First-principles data

Compound; Method; Volume [Å³ per atom]; lab value
L12 VPt3; r2SCAN; 15; volume = 14.49 Å³/atom (diffraction)